DFT results

* In4Se3S (No. 156): PET-OMAD-S+D3(BJ) (machine-learned potential) (remark: without LO-TO splitting) ω_max(Γ) 270 cm^-1
* calcium selenate (CaSeO4) (No. 216): SevenNet-l3i5 (machine-learned potential) (remark: without LO-TO splitting) ω_max(Γ) 865 cm^-1
* W2GaCuO8 (No. 3): PET-OMat-S (machine-learned potential) (remark: without LO-TO splitting) ω_max(Γ) 817 cm^-1
* cubic cesium lead fluoride: DFT-PBE (remark: without LO-TO splitting) ω_max(Γ) 155 cm^-1
* SnSi3C4 (P-43m), -2.4% uniaxial strain along [111]: DFT (LDA) (remark: without LO-TO splitting) ω_max(Γ) 817 cm^-1
* anatase (titanium dioxide), uniaxially strained by -1.2% along [001]: PET-MAD-S 1.6 (machine-learned potential) (remark: without LO-TO splitting) ω_max(Γ) 596 cm^-1; vs expt.: unstrained TiO2 (anatase, I41/amd): highest zone-centre phonon 639 cm⁻¹ (powder, Raman)
* GaAl3O6 (No. 8), (010) plane strained biaxially by +4.5%: DFT-PBE (remark: without LO-TO splitting) ω_max(Γ) 731 cm^-1
* FeVSb (No. 216), using the NbFeSb cell parameters: MACE-MPA-0 (machine-learned potential) (remark: without LO-TO splitting) ω_max(Γ) 189 cm^-1
* titanium disulfide (TiS2) (No. 164), (0001) plane strained biaxially by +3%, remaining dimensions unchanged: DFT (LDA) (remark: without LO-TO splitting) ω_max(Γ) 363 cm^-1
* thallium bismuth sulfide (TlBiS2) (No. 166), uniaxially strained by -2.4% along [11-20]: DFT-PBEsol (remark: without LO-TO splitting) ω_max(Γ) 240 cm^-1
* cadmium tin phosphide (CdSnP2) (No. 115), at p = 2 GPa: DFT-PBE (remark: without LO-TO splitting) ω_max(Γ) 317 cm^-1
* AuInO2 (R-3m), on the lattice of AgInO2: DFT-PBEsol (remark: without LO-TO splitting) ω_max(Γ) 607 cm^-1
* Cd5Se2Te3 (No. 119): DFT-PBEsol (remark: without LO-TO splitting) ω_max(Γ) 179 cm^-1
* SnMg2GeN4 (No. 7): PET-OMat-S (machine-learned potential) (remark: without LO-TO splitting) ω_max(Γ) 691 cm^-1
* bismuth arsenate (BiAsO4) (No. 115): PET-OMAD-S (machine-learned potential) (remark: without LO-TO splitting) ω_max(Γ) 569 cm^-1
* SiGe3 (No. 187): Tersoff (force field) (remark: without LO-TO splitting) ω_max(Γ) 498 cm^-1
* ScNbSi2 (Pmn21), +1.2% biaxial strain in the (010) plane: DFT-PBEsol (remark: without LO-TO splitting) ω_max(Γ) 419 cm^-1
* Ga3AlN4 (No. 156): DFT-r2SCAN (remark: without LO-TO splitting) ω_max(Γ) 779 cm^-1
* molybdenum disulfide (MoS2), 2D sheet, +0.75% uniaxial strain along the shortest lattice vector: REBO (force field) (remark: without LO-TO splitting) ω_max(Γ) 502 cm^-1
* SiSn (No. 51): PET-OMAD-S (machine-learned potential) (remark: without LO-TO splitting) ω_max(Γ) 420 cm^-1
* Sc2ZnSn (P4/mmm): SevenNet-l3i5 (machine-learned potential) (remark: doubtful: it relaxed to a cell whose proportions differ from the given one's by over 8%; without LO-TO splitting) ω_max(Γ) 155 cm^-1
* NbTaN2 (No. 38): MACE-MPA-0 (machine-learned potential) (remark: without LO-TO splitting) ω_max(Γ) 631 cm^-1
* In5P2As2Sb (No. 160): GFN1-xTB (tight binding) (remark: without LO-TO splitting) ω_max(Γ) 336 cm^-1
* Ge2CO2 (No. 119): DFT (LDA) (remark: without LO-TO splitting) ω_max(Γ) 805 cm^-1